Calculated properties

Crystal, Symmetry, System, Functional, Result, lab value
(221) LaPt3 surface, "Pm-3m, #221", another cut, DFT-r2SCAN, surface energy 1.40 J/m2, -
Nb2MoO6(SeO4)2, "C2, #5", -, HSE06+D3, volume 14.3 Å³/atom, -
(001) β-molybdenum digermanide surface, -, -, DFT-PBE, surface energy 1.41 J/m2, -
Na5C2H3Cl5, "P2/m, #10", -, DFT-r2SCAN, formation energy -1.42 eV/atom, -
SrCrO4, I41/a, -, r2SCAN+rVV10, volume 13.6 Å³/atom, SrCrO4 (P21/c): volume = 14.26 Å³/atom (diffraction)
"12 µm of 2H-GaN, doped to 5e15 cm⁻³", -, -, Golden-rule ionisation rates on PBE orbitals with energies corrected to HSE06, holes' ionisation threshold 4.49 eV, -
LaAlSi3O9, "P-6c2, #188", -, DFT-r2SCAN, formation energy -3.22 eV/atom, -
LaInF6, "P2_1/m, #11", -, DFT-r2SCAN, net magnetic moment 0.00 μB/atom, -
LaPd2P2, "I4/mmm, #139", -, DFT-r2SCAN, net magnetic moment 0.00 μB/atom, -
La2AgAu, "Fm-3m, #225", -, DFT-PBE, density 8.78 g/cm³; energy above competing phases 23 meV/atom; cohesive energy 4.03 eV/atom; states at Fermi level 1.00 per eV per atom, -
calcium amide, "I4_1/amd, #141", -, DFT-HSE06, computed band gap 4.17 eV, -
(001) BaTh3Si4 surface, "Pmmn, #59", -, DFT-PBE, surface energy 0.16 J/m2, -